Calculated properties

VMoCl₆ (space group #162) by RPBE → density of states within about 0.2 eV of the Fermi energy 0.588 states/eV per atom, degree of spin polarisation around EF 76.62 %, maximum spin magnetic moment on a single atom 1.672 μ_B
YSc₂In₃N₆ (space group #12), +1.5% equibiaxial strain in (010), other strain components zero by PBE → me* 0.20 m_e
WSiC₂ (space group #122) by r²SCAN (remark: doubtful: it includes the strain energy of another functional's geometry) → formation energy from the elements 0.4 eV atom⁻¹
TiSiTe₂ (space group #25) by rev-vdW-DF2 → density of states at the Fermi level 0.503 states/eV per atom
GaAl₂BN₄ (space group #8) by HSE06@PBE → computed smallest direct gap 4.768 eV
InGaO3 (space group P63/mmc), -1.6% biaxial strain in the (0001) plane by r²SCAN → cell volume per atom 11 Å³/atom [observed: unstrained InGaO3 (P63/mmc): volume = 11.42 Å³/atom (diffraction)]
15R-zinc sulfide by PBEsol → lattice parameter along the a axis 3.787 Å, lattice constant c 46.47 Å, D_calc 4.205 g cm⁻³, nearest-neighbor distance averaged over all atoms 2.320 Å, shortest S nearest-neighbour distance 2.319 Å, d_max from S to its first coordination shell 2.325 Å [observed: a = 3.82, c = 46.8 Å (15R, hexagonal axes); ZnS (wurtzite, P63mc): density = 4.1 g/cm³ (synthetic)]
3R-molybdenum disulfide (space group #160) by LDA (remark: without LO-TO splitting) → highest Γ-point phonon frequency 470 cm⁻¹ [observed: MoS2 (P63/mmc): highest zone-centre phonon = 470 cm⁻¹ (300 K, infrared reflectivity)]
CsVBr₃ (space group #194), under biaxial strain of +1.5% in the (101̄0) plane by RPBE (remark: not the ground state) → computed Eg 0.7 eV
Sn₂Sb₂Se₅ (space group #8) by AM05 → cell volume per atom 28 Å³/atom
lanthanum titanium trioxide (LaTiO₃) (space group #164), under 2.5 GPa by SevenNet-0 (machine-learned potential) → cell volume per atom 13 Å³/atom [observed: LaTiO3 (Pm-3m) at ambient pressure: volume = 12.05 Å³/atom (diffraction)]
MoIr (space group #166) by PBEsol → C13 161.8 GPa, C33 676.9 GPa, C44 160.6 GPa, VRH Poisson's ratio 0.276, polycrystalline P-wave velocity 5.868 km/s, speed of sound (shear waves, polycrystal) 3.263 km/s
CuPt-type In₀.₅Ga₀.₅P, +1.5% axial strain in the [0001] direction by PW91 → me* 0.05 m_e [observed: In0.5Ga0.5P (partially ordered, R3m): electron mass = 0.08 m_e (film, from linear shift of interface free-electron to acceptor line in GaAs/In0.5Ga0.5P heterostructure, magneto-photoluminescence)]
Li₂PbNP (space group #123) by PBEsol → computed Eg 0.0 eV
HfSTe, sheet, under an in-plane biaxial strain of -1.2% by PBEsol → density of states within about 0.2 eV of the Fermi energy 0.287 states/eV per atom, strain-induced change in total energy 2.426 meV/atom, average in-plane stress σ2D (+ tensile, − compressive) -0.680 N/m
Ge2Sb2Se5 (space group Cm) by PBE → cell volume per atom 27 Å³/atom